DFT results

We ran r²SCAN on PdTeSe (Pmn21) and found that its average volume per atom is 23 Å^3/atom. When NaCaLuH6 (P-6) ((0001) biaxial strain, ε = -1%) is calculated with PBEsol, the low-frequency dielectric constant is 11. We ran PBEsol on Cd3Hg2Zn3S8 (P3m1) and found that its C13 is 47.54 GPa, its C33 is 119.1 GPa, its C44 is 17.69 GPa, its ν_VRH is 0.357, its longitudinal wave velocity of the polycrystalline aggregate is 4.125 km/s and its transverse wave speed cT in a polycrystalline solid is 1.946 km/s. When Al2TeSe4 (I4/m) is calculated with PET-OMat-S (machine-learned potential), the lowest zone-center optical phonon frequency (negative if imaginary) is 98.25 cm-1, the lattice thermal conductivity at room temperature, averaged over x, y and z is 4.363 W/(m·K), the basal-plane (⊥ c) lattice thermal conductivity at room temperature is 3.862 W/(m·K), the κph ∥ c at room temperature is 5.365 W/(m·K) and the directionally averaged lattice thermal conductivity at room temperature without isotope scattering is 4.462 W/(m·K). Experiment gives MgZnO2 (alloy, P63mc) a band gap of 4.5 eV (film). We ran HSE06 on MgZnO2 (P4/mmm) (-1% [110] uniaxial strain) and found that its computed energy band gap is 3.5 eV. When BSe (R-3m) (P = 0.5 GPa) is calculated with r²SCAN+D3(BJ) (remark: without LO-TO splitting), the maximum zone-center phonon frequency (no LO-TO splitting) is 1047 cm-1. We ran PBEsol+DMFT on Zr2Nb2CO3 (Cmmm) (on the lattice of Zr2Nb2CN3) and found that its maximum long-time d-shell magnetic moment in the paramagnetic phase is 0.185 μ_B, its instantaneous d-shell moment (maximum over sites) is 1.607 μ_B and its quasiparticle mass enhancement factor m*/mb is 1.140. When Ga4PAs2Sb (I-4) is calculated with PBEsol, the direction-averaged hole mass mh (harmonic mean) is 0.080 m_e, the Hill shear modulus is 41.47 GPa, the VRH Young's modulus is 103.2 GPa, the C11 is 106.2 GPa and the C12 is 47.64 GPa. When LaPdGaZn (R3m) is calculated with HSE06, the average DOS within approximately ±0.2 eV of the Fermi level is 0.693 states/eV per atom and the average Fermi velocity is 4.700 10⁵ m/s. We ran PBEsol on Ti2Ta5Hf (I4/mmm) and found that its average DOS within approximately ±0.2 eV of the Fermi level is 1.720 states/eV per atom, its Hill shear modulus is 42.47 GPa, its VRH Young's modulus is 117.4 GPa, its C11 is 206.8 GPa, its C12 is 147.0 GPa and its C13 is 146.8 GPa. We ran LDA on NbAu (Cmme) and found that its lowest zone-center optical phonon frequency (negative if imaginary) is 42.02 cm-1. When RuAsO4 (I41md) is calculated with vdW-DF-C09, the computed energy band gap is 0.0 eV. When Ba2Nb2O7 (C2/m) is calculated with PBEsol, the low-frequency dielectric constant is 8. When Ba4Sc4AsP3 (I4mm) is calculated with r²SCAN, the ΔEf is -1.1 eV/atom. When ZrWAg (P4/nmm) is calculated with r²SCAN, the average volume per atom is 18 Å^3/atom. We ran GW (G₀W₀@PBEsol) on V4Mo (R-3m) (P = 16 GPa) and found that its average DOS within approximately ±0.2 eV of the Fermi level is 1.254 states/eV per atom. When Cs2PdCuCl6 (I4/mmm) is calculated with HISS, the average DOS within approximately ±0.4 eV of the Fermi level is 0.202 states/eV per atom. When SrRh2B2N (I4/mmm) (P = 5 GPa) is calculated with SevenNet-l3i5 (machine-learned potential) (remark: without LO-TO splitting), the maximum zone-center phonon frequency (no LO-TO splitting) is 1122 cm-1. When Nb2GaAl3 (R-3m) is calculated with HSE06, the average volume per atom is 16 Å^3/atom. When BaN6 (Fddd) is calculated with PBEsol, the mean electronic dielectric constant ε∞ is 3.067 and the mean long-wavelength refractive index is 1.751. When Ag2HgPbS2Te2 (Fmm2) is calculated with HSE12+SOC, the average volume per atom is 30 Å^3/atom. We ran r²SCAN on Ru2Ge (Fm-3m) (remark: without LO-TO splitting) and found that its maximum zone-center phonon frequency (no LO-TO splitting) is 277 cm-1. We ran HISS on BaZnCd3 (I4mm) (constrained to the BaZnIn3 lattice) and found that its computed energy band gap is 0.0 eV. We ran LDA on Ta3Al5 (Cmmm) and found that its average volume per atom is 16 Å^3/atom. When NiCuGaAl (F-43m) is calculated with HSE06, the computed energy band gap is 0.0 eV. We ran LDA on Be2Mg2Se3Te (R3m) (-1% [1-100] uniaxial strain) and found that its E_strain is 0.486 meV per atom and its longitudinal stress in uniaxial tension (+) or compression (−) is -0.685 GPa. When B3As2Sb (I-4m2) (P = 5 GPa) is calculated with PBEsol (remark: without LO-TO splitting), the maximum zone-center phonon frequency (no LO-TO splitting) is 715 cm-1. When In2SnS5 (P1) is calculated with PBEsol, the bulk modulus B is 16 GPa. We ran PET-OMAD-S (machine-learned potential) on Cu3Si2 (R-3m) ([0001]–[1-100] shear strain: +2.25%) and found that its E_strain is 1.035 meV per atom and its shear stress τ is 1.264 GPa. We ran MACE-MPA-0 (machine-learned potential) on SrZn2GaSi (I4mm) (uniaxially strained by +2.4% along [100], zero transverse strain) (remark: without LO-TO splitting) and found that its maximum zone-center phonon frequency (no LO-TO splitting) is 285 cm-1. We ran AM05 on CoN (F-43m) (at 9 GPa) and found that its average volume per atom is 9 Å^3/atom. We ran SevenNet-0 (machine-learned potential) on WMo2AlC2 (P63/mmc) and found that its Hill shear modulus is 42.40 GPa, its VRH Young's modulus is 117.1 GPa, its C11 is 189.3 GPa, its C12 is 121.4 GPa, its C13 is 162.0 GPa and its C33 is 270.4 GPa.